[PBEsol] scandium sesquioxide [Pbca], +1.2% isotropic strain within the (100) plane: atomic volume = 11.5 Å3/atom; vs lab value: unstrained Sc2O3 (Ia-3): volume = 11.80 Å³/atom (diffraction)
[PET-OMat-S (machine-learned potential)] Fe3Pd [Immm]: bulk modulus K = 160 GPa
[rev-vdW-DF2] 1T-molybdenum(IV) selenide, at the lattice parameters of NbSe2: computed bandgap energy = 0.00 eV; vs lab value: unstrained MoSe2 (P63/mmc): band gap = 1.09 eV (indirect)
[HSEsol] RhSi2 [Fm-3m]: computed bandgap energy = 0.00 eV
[r2SCAN+D3(BJ)] W3TaSe8 [P-6m2]: atomic volume = 20.9 Å3/atom
[PBEsol] B5P2AsSb2 [P1], P1 order with 67% unlike pairs: energy relative to the ordered C2 structure = 0.757 meV atom⁻¹
[N12] Ba2Bi2O5 [P21/c], pressurized to 3 GPa: effective mass of electrons = 0.59 m0
[optB86b-vdW] laitakarite (Bi4Se3), +2.4% strain along [11-20], no Poisson relaxation: computed bandgap energy = 0.00 eV
[LDA] Ru2FeAl [Fm-3m], -1.6% isotropic strain within the (110) plane (remark: not the ground state): average DOS within approximately ±0.2 eV of the Fermi level = 0.783 states/eV per atom, average Fermi velocity = 3.023 10⁵ m/s, spin polarization P close to the Fermi level = 35.96 %, largest local spin magnetic moment μ_spin = 2.420 μ_B, magnetocrystalline anisotropy energy (positive for an easy axis) = -0.014 meV atom⁻¹, magnetocrystalline anisotropy energy density (positive for an easy axis) = -0.178 MJ/m³
[rVV10] Hf2SnTe6 [C2/m], on the lattice of Hf2VTe6: bulk modulus K = 38 GPa
[PBEsol] Sr3Ag2Zn2P4 [P-3m1], +1.2% biaxial strain in the (10-10) plane: atomic volume = 21.9 Å3/atom
[r²SCAN] Rb2KAu3Bi2 [R-3m], +1.5% shear strain between [0001] and [11-20]: effective mass of electrons = 0.32 m0